Computed values

| formula | space group | system | functional | remark | result | experiment |
|---|---|---|---|---|---|---|
| orthorhombic TaPt2 | Cmcm, no. 63 | - | r2SCAN meta-GGA | - | λ_e-ph 0.413; electron mean free path at 300 K 8.037 nm | - |
| rhombohedral ordered In0.25Al0.75As0.5Sb0.5 | R3m, no. 160 | -1.5% (0001) biaxial strain | HSE06 hybrid DFT | - | atomic volume 26.9 Å³/atom | - |
| FeSb2 | Pnnm | - | r2SCAN meta-GGA | - | cell length a 5.796 Å; b-axis lattice constant 6.509 Å; unit cell dimension c 3.147 Å; ρ 8.374 g/cm3; average nearest-neighbor distance ⟨d_NN⟩ 2.562 Å | a = 5.825, b = 6.531, c = 3.195 Å (marcasite, X-ray diffraction, on the paper's own axes), density = 8.154 g/cm³ (loellingite, 298 K) |
| FeGaPb | F-43m | - | RPA@PBEsol | not the ground state; doubtful: it includes the strain energy of another functional's geometry | formation enthalpy 0.30 eV/atom | - |
| tetragonal Au3AgCu2 | P4/mmm, no. 123 | - | HLE17 | - | DOS near E_F (about ±0.2 eV) 0.258 states/eV per atom | - |
| monoclinic W4Nb3Mo | Cm, no. 8 | - | N12 | - | DOS near E_F (about ±0.2 eV) 0.489 states/eV per atom | - |
| monoclinic HfRuI2Br4 | C2/m, no. 12 | - | PET-MAD-S 1.6+D3(BJ) (machine-learned potential) | - | modulus of rigidity (Hill average) 7.40 GPa; Young's modulus (Voigt–Reuss–Hill average) 19.06 GPa; highest Γ-point phonon frequency of the simulation cell 231.6 cm⁻¹; ν_VRH 0.287 | - |
| orthorhombic HgZn2SeTe2 | Imm2, no. 44 | [010] axis strained uniaxially by +1% | PET-MAD-S 1.6+D3(BJ) (machine-learned potential) | - | total energy per atom referenced to zero strain 0.496 meV atom⁻¹; uniaxial tensile stress (negative in compression) 0.565 GPa | - |